YbCu2Si2 (I4/mmm): calculated and measured properties

Band gap
- measured: 0 eV (ThCr2Si2 type, a metal, no gap)
- calculated, r2SCAN+rVV10: 0.00 eV
- calculated, r2SCAN+SOC: 0.00 eV
- calculated, DFT (r2SCAN): 0.00 eV
- calculated, HISS: 0.00 eV
- calculated, hybrid DFT (HSE06): 0.00 eV
- calculated, DFT (PBEsol): 0.00 eV

Bulk modulus
- measured: 168 GPa
- calculated, DFT (r2SCAN): 111 GPa

Debye temperature
- measured: 334 K (calorimetric, from 10-14 K fit, T^3 term includes electronic 4f contribution, low-temperature specific heat)
- calculated, DFT (r2SCAN): 396 K